## AgAlCu$_2$ in #164
PBEsol results
electrical resistivity at 300 K: 5.8 uOhm cm

## pyrite-type NiP$_2$
PBEsol results
bulk elastic modulus: 165 GPa

## D022 Al$_3$V in #139, -2.4% [110] uniaxial strain
PBEsol results
min. optical phonon freq. at Γ (imag. as negative): 223.7 cm-1

## BGa$_2$P$_3$ in #156
PBEsol results
remark: without LO-TO splitting
top zone-centre optical mode: 718 cm-1

## Al$_2$CuRu in #123
MACE-MPA-0 (machine-learned potential) results
G$_H$: 89.85 GPa
isotropic Young's modulus in the Voigt–Reuss–Hill (VRH) scheme: 227.2 GPa
C11: 289.6 GPa
C12: 107.3 GPa
C13: 102.0 GPa
C33: 250.2 GPa

## alpha-Sn in Fd-3m, +1.2% biaxial strain in the (111) plane
r2SCAN+rVV10 results
DOS within ~0.2 eV of E$_F$: 0.036 states/eV per atom
ΔE vs. the undeformed cell: 2.893 meV/atom
mean in-plane stress σ$_∥$ (positive = tensile): 1.064 GPa

## BN in Fmm2, -3% biaxial strain in the (010) plane
rev-vdW-DF2 results
lattice parameter a: 2.438 Å
b lattice parameter: 6.556 Å
c: 4.216 Å
calculated density: 2.446 g/cm^3
mean nearest-neighbour (NN) spacing: 1.406 Å
d$_{min}$(B–first shell): 1.406 Å
observed: unstrained BN (cubic (borazon), F-43m): density = 3.45 g/cm³ (single crystal)

## delta′-NNb in #194, +2% equibiaxial strain in (0001), other strain components zero
PBEsol results
mean nearest-neighbour (NN) spacing: 2.221 Å
d$_{min}$(Nb–first shell): 2.221 Å
maximum first-shell Nb–neighbour separation r$_{max}$: 2.221 Å

## PbTiO3 in P4mm
PBEsol results
remark: without LO-TO splitting
top zone-centre optical mode: 647 cm-1
observed: highest zone-centre phonon = 794 cm⁻¹ (tetragonal, single crystal, A1(LO3) mode, Raman)

## GaInN$_2$ in #115, +1.2% [001] uniaxial strain
HSE06@PBE results
computed E$_g$^dir: 1.329 eV
observed: In0.5Ga0.5N (alloy, wurtzite, P63mc): band gap = 1.75 eV (film, 295 K, optical absorption)

## hcp Mg in #194, at 2 GPa
PBEsol results
V/N: 21.4 Å^3/atom
observed: Mg (P63/mmc) at ambient pressure: volume = 23.24 Å³/atom (diffraction)

## CNTi$_2$ in #123
PBEsol results
calculated density: 5.282 g/cm^3
mean nearest-neighbour (NN) spacing: 2.123 Å
lattice parameter a: 3.002 Å
c: 4.247 Å
mean bond length between the Ti site and its 6 nearest neighbours: 2.123 Å

## YGaN2 in P-4m2, at 7.5 GPa
AM05 results
computed energy gap: 0.47 eV

## B2 ScCd in Pm-3m
PBEsol results
elastic Debye temperature θ$_D$: 290.6 K

## 2H-S$_2$Sn
GW (G₀W₀@PBE) results
computed E$_g$^dir: 2.453 eV
observed: smallest direct gap = 2.88 eV (CdI2 type, single crystal, forbidden direct transitions, optical absorption)

## LuOF in R-3m
PBEsol results
computed energy gap: 5.00 eV

## rock-salt RbF in Fm-3m, at 2 GPa
rSCAN results
remark: doubtful
orientationally averaged effective hole mass (harmonic average): 2.499 mₑ

## Al$_2$AsBP$_2$ in #156
PBEsol results
C13: 50.34 GPa
C33: 217.5 GPa
C44: 45.81 GPa
Poisson's ratio from the Hill-averaged bulk and shear moduli: 0.257
theoretical Vickers hardness (H$_v$, empirical model): 8.261 GPa
polycrystalline longitudinal sound velocity: 7.393 km/s

## O$_4$SiTi in #119
PBEsol results
static dielectric constant: 14.3
observed: Ti0.5Si0.5O2 (alloy): static permittivity = 23 (sol-gel film calcined at 600 C, 0.5 kHz to 13 MHz, approximate)

## CdBeSSe in P3m1
PBEsol results
calculated density: 4.696 g/cm^3
mean nearest-neighbour (NN) spacing: 2.284 Å
lattice parameter a: 3.798 Å
c: 6.579 Å
mean bond length between the Be site and its 4 nearest neighbours: 2.250 Å

## In$_2$N$_3$Sc in #164
PBE results
elastic Debye temperature θ$_D$: 538.4 K

## C$_2$MoTa in #187
SevenNet-l3i5 (machine-learned potential) results
bulk elastic modulus: 280 GPa

## Ga$_2$N$_4$ScY in #65
r²SCAN results
DOS within ~0.2 eV of E$_F$: 0.071 states/eV per atom

## Ru2RhPt in P4mm
PBEsol results
elastic Debye temperature θ$_D$: 478.5 K